Simulation summary

## Sn₄SSeTe₂ (P2/m, no. 10), -1.5% biaxial strain in the (001) plane
PBE results
cell volume per atom: 28.8 Å3/atom

## LaAgSb₂ (P4/nmm, no. 129)
PET-OMAD-S (machine-learned potential) results
cell volume per atom: 25.5 Å3/atom

## In₂Ga₃Sb₅ (R3m, no. 160)
r2SCAN results
cell volume per atom: 31.4 Å3/atom

## HfZr₃N₄ (C2/m, no. 12)
PET-OMat-S (machine-learned potential) results
cell volume per atom: 12.0 Å3/atom

## NaBH₈O₇ (P1̄, no. 2), -2% biaxial strain in the (001) plane
MACE-MPA-0+D3(BJ) (machine-learned potential) results
cell volume per atom: 8.5 Å3/atom
experiment: unstrained NaBH8O7 (P-1): volume = 8.69 Å³/atom (diffraction)

## NaZnSn (P6₃/mmc, no. 194)
SevenNet-0 (machine-learned potential) results
remark: doubtful: it relaxed to a cell whose proportions differ from the given one's by over 8%
cell volume per atom: 22.6 Å3/atom

## Pt₃PdGe₂Si₂ (Pm, no. 6), -0.75% biaxial strain in the (010) plane
PET-MAD-S 1.6 (machine-learned potential) results
cell volume per atom: 15.6 Å3/atom

## Ta₃SnS₆ (P6₃/mcm, no. 193)
PBEsol results
cell volume per atom: 20.6 Å3/atom